Simulation summary

CaFeO2 (calcium iron oxide) (space group P4/mmm, #123)
functional: PBEsol
volume: 11.3 Å³/atom
experimental value: volume = 12.69 Å³/atom (diffraction)

Cd2SiMoO7 (space group Cm, #8)
functional: PBEsol
volume: 13.7 Å³/atom

Cr4N3 (chromium nitride) (space group I4/mmm, #139)
functional: PBEsol
remark: doubtful
density of states within about 0.2 eV of the Fermi level: 0.954 states/eV per atom
spin polarisation near the Fermi level: 16.93 %
largest spin moment on one atom: 1.838 μB

Hg6SeTe5 (space group P3m1)
functional: PBEsol
formation energy: -0.17 eV/atom

ordered In0.5Ga2.5AsN4 (space group P-42m, #111)
functional: r2SCAN
density of states within about 0.4 eV of the Fermi level: 0.118 states/eV per atom

CaV2O4 (space group Pnma)
functional: PBE+U
largest spin moment on one atom: 1.900 μB
experimental value: ordered moment = 1.06 μB (CaFe2O4 type, powder, for V, 4.2 K, neutron diffraction)

B2 NiAl (space group Pm-3m)
functional: PBEsol
lattice constant a: 2.862 Å
density: 6.071 g/cm³
mean distance to the nearest neighbour: 2.478 Å
experimental value: a = 2.887 Å (B2 (CsCl type), stoichiometric), density = 5.86 g/cm³

Ta3VO10 (tantalum vanadium oxide) (space group Pm, #6), at the lattice parameters of Ta3NbO10
functional: PBE
mean distance to the nearest neighbour: 1.907 Å
mean distance from the V site to its 5 nearest neighbours: 1.907 Å